Simulation summary

| formula | space group | system | functional | result | lab value |
|---|---|---|---|---|---|
| (1 1 0) orthorhombic Rb2CdOF2 surface | Immm, #71 | - | DFT-r2SCAN | surface energy γ 0.27 J/m^2 | - |
| tetragonal AuAlSi2 | P4/nmm, #129 | - | DFT-r2SCAN | average volume per atom 17.4 Å^3/atom | - |
| trigonal CsRb5Te3 | P3m1, #156 | - | HSEsol | total magnetic moment per atom 0.00 Bohr magnetons per atom | - |
| Ti5Cu | Fd-3m | - | DFT (LDA) | total magnetic moment per atom 0.00 Bohr magnetons per atom | - |
| tetragonal MnTiN | P4/mmm, #123 | double counting: following, bands: r2scan, kelvin: 600 | r²SCAN+DMFT at 600 K, paramagnetic | calculated paramagnetic-phase band gap from dynamical mean-field theory 0.0 eV; largest dynamically screened local magnetic moment along a single axis in the paramagnetic phase (DMFT) 2.90 Bohr magnetons; maximum DMFT instantaneous local moment √⟨m_z²⟩ 3.28 Bohr magnetons | - |
| (0 0 1) monoclinic Mg2Mn2C3 surface | C2/m, #12 | - | DFT-r2SCAN | work function Φ 4.34 eV | - |
| Ru3Ge2 | P4132 | - | DFT-r2SCAN | volumetric mass density 10.46 g/cm3; energy above the lowest-energy combination of other phases 498 meV per atom; cohesion energy 5.05 eV atom⁻¹; total DOS at the Fermi energy 0.57 per eV per atom | - |
| orthorhombic Sr3Mo2Al3 | Cmcm, #63 | - | PET-OMat, harmonic, on a structure that the potential relaxed and DFT didn't | lowest Γ-point optical phonon frequency from a machine-learned potential (negative if imaginary) 6 cm⁻¹; maximum phonon frequency at Γ from a machine-learned interatomic potential (no NAC) 356 cm⁻¹; phonon ω_min over cell-doubling q (ML potential, < 0 if imaginary) 2 cm⁻¹; MLIP minimum phonon frequency ω_min (negative if imaginary, otherwise 0) 0 cm⁻¹; highest phonon frequency from a machine-learned interatomic potential 361 cm⁻¹; average vibrational frequency calculated with a machine-learned force field 165 cm⁻¹ | - |
| monoclinic Ca5Nb3O12 | P2_1/c, #14 | - | DFT-r2SCAN | maximum on-site magnetic moment 0.31 Bohr magnetons; saturation magnetization 0.00 T; energy advantage of parallel spin alignment over the best alternative arrangement -11 meV per magnetic atom | - |
| spinel Y2MgS4 | - | - | DFT-r2SCAN | G 27 GPa; modulus of elasticity in tension 71 GPa | - |
| monoclinic BaY2Mg2C3 | P2_1/m, #11 | - | DFT-r2SCAN | volumetric mass density 3.80 g/cm3; energy above the lowest-energy combination of other phases 62 meV per atom; cohesion energy 4.83 eV atom⁻¹; total DOS at the Fermi energy 0.35 per eV per atom | - |
| (1 0 -2) monoclinic Y2CrZrO6 surface | P2_1/c, #14 | - | DFT-r2SCAN | surface energy γ 1.15 J/m^2 | - |
| orthorhombic CaSc3O5 | Cmcm, #63 | - | DFT-r2SCAN | formation energy -3.57 eV atom⁻¹ | - |
| tetragonal Fe3Ge | I4/mmm, #139 | - | r²SCAN+rVV10 | average volume per atom 12.0 Å^3/atom | Fe3Ge (P63/mmc): volume 12.21 Å³/atom (diffraction) |
| monoclinic PbLa3W4O14 | C2/m, #12 | - | r²SCAN+U | volumetric mass density 8.72 g/cm3 | - |
| Tl2PoTe3 | C2/m | - | DFT-r2SCAN | G 14 GPa; modulus of elasticity in tension 34 GPa | - |
| hexagonal Ti3B4C | P6_3/mmc, #194 | - | DFT-HSE06 | HSE06 bulk modulus 271 GPa; shear modulus (HSE06) 260 GPa; E (HSE06) 590 GPa | - |
| monoclinic B2O2S | Cm, #8 | - | r²SCAN+rVV10 | total magnetic moment per atom 0.00 Bohr magnetons per atom | - |
| (1 0 1) tetragonal CaMnFeNbN4 surface | P-42_1m, #113 | - | DFT-r2SCAN | work function Φ 2.96 eV | - |
| cubic La12Ni6Ru | Im-3, #204 | - | DFT-r2SCAN | average volume per atom 26.1 Å^3/atom | - |
| beta-Ti6Sn5 | - | - | DFT-r2SCAN | volumetric mass density 6.90 g/cm3; energy above the lowest-energy combination of other phases -13 meV per atom; cohesion energy 4.43 eV atom⁻¹; total DOS at the Fermi energy 0.65 per eV per atom | - |
| trigonal Li7CdMn6S7Br7 | P3, #143 | - | r²SCAN+U+rVV10 | maximum on-site magnetic moment 4.30 Bohr magnetons; saturation magnetization 0.00 T; energy advantage of parallel spin alignment over the best alternative arrangement -59 meV per magnetic atom | - |
| tetragonal AgCu2SbS4 | I-42m, #121 | - | r²SCAN+rVV10 | average volume per atom 20.5 Å^3/atom | - |
| rhombohedral Li3O | R-3, #148 | - | DFT-r2SCAN | average volume per atom 14.8 Å^3/atom | - |